First-principles data

We ran PET-OMat-S (machine-learned potential) on Hf2Zr3Pb (P-6m2) and found that its bulk elastic modulus is 93 GPa.
When Sb2AlP3 (P-3m1) is calculated with PET-OMat-S (machine-learned potential), the bulk elastic modulus is 82 GPa.
We ran PET-OMat-S (machine-learned potential) on SrSbFeMnO6 (R3) and found that its bulk elastic modulus is 116 GPa.
We ran DFT (PBEsol) on Ge3SSe2 (Immm) and found that its bulk elastic modulus is 68 GPa.
When ordered K0.6Na0.4Br (I4/mmm) is calculated with PET-MAD-S 1.6 (machine-learned potential), the bulk elastic modulus is 17 GPa.
We ran MACE-MPA-0 (machine-learned potential) on scandium tantalate (Cmmm) and found that its bulk elastic modulus is 187 GPa.
We ran DFT (PBE) on ordered Sn0.25Si0.75O2 (Immm) and found that its bulk elastic modulus is 232 GPa.
When CaTe3 (P4/mmm) is calculated with SevenNet-0 (machine-learned potential), the bulk elastic modulus is 40 GPa.
We ran DFT (PBEsol) on CoNiSi (F-43m) and found that its bulk elastic modulus is 177 GPa.
In experiments on AlSb (F-43m), the bulk modulus is 58.2 GPa. When aluminum antimonide (Cmcm) is calculated with DFT (PBE), the bulk elastic modulus is 43 GPa.
We ran MACE-MPA-0 (machine-learned potential) on Mg4ZnO5 (I4/mmm) and found that its bulk elastic modulus is 153 GPa.
When VN (Fm-3m) is measured, the bulk modulus is 268 GPa (single crystal, film, Voigt-Reuss-Hill average of measured single-crystal elastic constants). When vanadium nitride (P6_3/mmc) is calculated with DFT (PBEsol), the bulk elastic modulus is 351 GPa.
When Ni2GeSi (Pmn21) is calculated with PET-OMat-S (machine-learned potential), the bulk elastic modulus is 148 GPa.
We ran DFT (PBE) on InBNP (P3m1) and found that its bulk elastic modulus is 125 GPa.
We ran DFT (PBE) on Ba2AlTaO6 (Fm-3m) and found that its bulk elastic modulus is 161 GPa.
We ran PET-OMat-S (machine-learned potential) on Y4AgHg2In (R-3m) and found that its bulk elastic modulus is 59 GPa.
We ran MACE-MPA-0 (machine-learned potential) on Zr4Al2CO (P-3m1) and found that its bulk elastic modulus is 127 GPa.
When Fe2Co2PdNi (P4/mmm) is calculated with EAM (force field), the bulk elastic modulus is 167 GPa.
When BiMn2ScO6 (R3) is calculated with CHGNet 0.3.0 (machine-learned potential), the bulk elastic modulus is 114 GPa.
As measured, CsAlSiO4 (Pna21) has a bulk modulus of 42 GPa (293 K, synchrotron powder diffraction to 10 GPa). We ran SevenNet-l3i5 (machine-learned potential) on CsAlSiO4 (P1) and found that its bulk elastic modulus is 48 GPa.
When Al5InN6 (P4/mmm) is calculated with DFT (PBEsol), the bulk elastic modulus is 235 GPa.
We ran PET-MAD-S 1.6 (machine-learned potential) on Au4PbP10 (R3m) and found that its bulk elastic modulus is 78 GPa.
We ran DFT (PBE) on MgPb2S2Se (Immm) and found that its bulk elastic modulus is 54 GPa.
Experimentally, InAs (4-coordinated, F-43m) has a bulk modulus of 59.2 GPa. When indium arsenide (Pa-3) is calculated with PET-OMat-S+D3(BJ) (machine-learned potential), the bulk elastic modulus is 54 GPa.